Computed values

formula & symmetry & system & method & remark & bulk modulus [GPa] & observed \\
\hline
CuCo2Ni & I4/mmm & - & SevenNet-l3i5 (machine-learned potential) & - & 240 & - \\
cadmium selenide & F-43m, cubic & in the CdS lattice & PBEsol & - & 93 & unstrained CdSe (P63mc): bulk modulus = 55 GPa \\
Mo$_3$Ti & Cmmm, orthorhombic & - & SevenNet-l3i5 (machine-learned potential) & - & 218 & - \\
Ta$_3$SiGe$_4$ & P-43m, cubic & - & PET-MAD-S 1.6 (machine-learned potential) & - & 81 & - \\
In4SbAs3 & P-43m & - & r²SCAN+D3(BJ)-ATM & - & 55 & - \\
alpha-cesium lead chloride & - & - & PBE & - & 22 & bulk modulus = 20.5 GPa (cubic perovskite, single crystal, 323 K, adiabatic, Hill average from single-crystal elastic constants, ultrasonic pulse) \\
ScN & P63mc & on the lattice of InN & PBE & - & 91 & ScN (Fm-3m): bulk modulus = 221 GPa (powder, synchrotron XRD in a diamond anvil cell to 53.9 GPa) \\
AlGaTe$_3$ & C2/m, monoclinic & - & SevenNet-0 (machine-learned potential) & - & 35 & - \\
Ni2InSn & Fm-3m & - & MACE-MPA-0 (machine-learned potential) & - & 109 & - \\
KTi2CP & P4mm & - & MACE-MPA-0 (machine-learned potential) & - & 49 & - \\
Al1 Bi2 Fe1 O6 & R3 & - & WC & not the ground state & 137 & - \\
In2Ga3Sb3N8 & Pm & - & PET-OMAD-S (machine-learned potential) & - & 100 & - \\